Computed values

At the rVV10 level, hexagonal LaFBr2 in P6_3/mmc, no. 194 (+0.75% [11-20] uniaxial strain) shows a calculated smallest direct gap of 3.346 eV.
At the OFR2 level, monoclinic Sn2TeSe6 in C2/m, no. 12 (remark: doubtful: the gap is so narrow that the bands may be inverted) shows an electron effective mass of 0.35 electron masses.
At the WC level, WO3 in P-421m (-0.75% biaxial strain in the (001) plane) shows a volume of 14 Å³ per atom. In experiments on unstrained WO3 (P21/c), the volume is 13.22 Å³/atom (diffraction).
At the DFT-r2SCAN level, rhombohedral AlGaIn3N5 in R3m, no. 160 ((10-10)-plane biaxial strain: -1.5%) shows a lattice constant c of 41.10 Å, a density of 6.319 g/cm³, a mean distance to the nearest neighbour of 1.993 Å, a shortest distance from Ga to its first shell of neighbours of 1.905 Å, a longest distance from Ga to its first shell of neighbours of 2.041 Å and a strain normal to the (10-10) plane of 1.280 %.